Computed values

ordered InP₀.₅As₀.₂₅Sb₀.₂₅ (Cm, #8), selenium replacing arsenic (SeAs) (site 2 of 2), substituted fraction x = 1/4 by r²SCAN -> lattice parameter a 28.33 angstrom, lattice parameter b 4.350 angstrom, c 7.543 angstrom, average distance from the dopant site to its 4 nearest neighbors 2.775 angstrom, ΔV/V (per-atom volumes) 1.219 %
W₂NiB₂ (Immm, #71), sulfur replacing boron (SB), substituted fraction x = 1/14 by GGA-PBEsol -> substitutional energy 2.87 eV
FeB₄O₇ (Cmcm, #63), manganese replacing iron (MnFe), substituted fraction x = 1/4 by r²SCAN -> calculated max. energy gap near E_F 1.016 eV, calculated gap between the highest occupied and lowest unoccupied levels 0.887 eV
rutile GeO₂ (P4₂/mnm, #136), sodium replacing germanium (NaGe), substituted fraction x = 1/16 by r²SCAN -> calculated max. energy gap near E_F 2.127 eV, calculated gap between the highest occupied and lowest unoccupied levels 0.000 eV [observed: undoped GeO2 (rutile, P42/mnm): band gap 4.68 eV (10 K, optical absorption)]